formula; symmetry; system; experiment; functional; remark; result
tetragonal potassium sodium magnesium fluoride (KNaMgF4); I4mm; (001) in-plane biaxial strain of -1.2%; -; PBEsol; doubtful; harmonic average of the effective mass of holes over crystal directions 3.882 m0
hexagonal K3Cl2I; P-6m2; -; -; SevenNet-l3i5+D3(BJ) (machine-learned potential); -; lowest ω_opt(Γ) (< 0 if imaginary) 47.40 cm⁻¹
tetragonal ordered Sc0.5In0.5N; P4/mmm; strained +2.25% in shear between [100] and [001]; -; PBEsol; -; "strain energy 2.422 meV/atom; stress in shear 2.909 GPa"
monoclinic Ni2Cu3Al intermetallic; Pm; (001) in-plane biaxial strain of +2.4%; -; PBE; -; "longest Ni bond length in the first coordination shell 2.689 Å; εzz (z normal to the (001) plane) -1.687 %"
LiMnNiF6; C2/c; -; -; r²SCAN; -; highest spin moment of any atom 3.820 Bohr magnetons
monoclinic ordered W0.75Mo0.25; P2/m; +1.5% axial strain in the [100] direction; -; EAM (force field); -; volume per atom 16.0 Å³/atom
Zn2Cd3Sn3O8; P4mm; at 4 GPa; -; vdW-DF-cx; -; volume per atom 13.3 Å³/atom
monoclinic ZrSnS2Se2; Pm; ε_biax = +3.6% in the (100) plane, all other strains zero; -; PBE+D3(BJ); -; "nearest-neighbor distance averaged over all atoms 2.594 Å; shortest Se nearest-neighbour distance 2.652 Å; longest Se bond length in the first coordination shell 2.841 Å"
hexagonal FeBN2; P-6m2; -; -; LDA; doubtful: it relaxed to a cell whose proportions differ from the given one's by over 8%; "N(EF) 0.406 states/eV per atom; mean carrier speed at the Fermi energy 3.300 10⁵ m/s"
orthorhombic RbYOTe; Pmm2; (001) in-plane biaxial strain of -1.5%; -; PET-OMat-S+D3(BJ) (machine-learned potential); without LO-TO splitting; highest Γ-point phonon frequency 402 cm⁻¹
monoclinic magnesium cadmium zinc telluride (MgCd2ZnTe4); Cm; -0.5% axial strain in the [001] direction; -; PBE; -; "lattice parameter a 15.21 Å; unit cell dimension b 4.592 Å; c 7.911 Å; density 5.036 g/cc; nearest-neighbor distance averaged over all atoms 2.761 Å; shortest Zn nearest-neighbour distance 2.682 Å"
monoclinic titanium platinum palladium silicide (TiPt2PdSi4); Pm; -; -; AM05; -; calculated bandgap 0.00 eV
tetragonal CoNi3Al4 intermetallic; P4/mmm; at a pressure of 1.5 GPa; -; PBEsol; -; "lattice parameter a 2.838 Å; c 11.43 Å; density 6.183 g/cc; nearest-neighbor distance averaged over all atoms 2.460 Å; shortest Al nearest-neighbour distance 2.450 Å; longest Al bond length in the first coordination shell 2.475 Å"
trigonal TiReS3Te; P3m1; -; -; PBE+D3(BJ); -; "density 6.448 g/cc; nearest-neighbor distance averaged over all atoms 2.456 Å; lattice parameter a 3.341 Å; c 12.19 Å; mean Ti-site bond distance (CN = 6) 2.577 Å"
tetragonal LaCuOS; P4/nmm; -3% axial strain in the [110] direction; "unstrained LaCuOS (P4/nmm): a = 3.996, c = 8.517 Å (powder, X-ray diffraction); unstrained LaCuOS (P4/nmm): density = 6.14 g/cm³ (measured density)"; PBEsol; -; "lattice parameter a 3.895 Å; c 8.484 Å; density 6.469 g/cc; nearest-neighbor distance averaged over all atoms 2.353 Å; shortest S nearest-neighbour distance 2.375 Å; longest S bond length in the first coordination shell 2.375 Å"
monoclinic CoNiAl5 intermetallic; Cm; -; -; EAM (force field); -; volume per atom 15.0 Å³/atom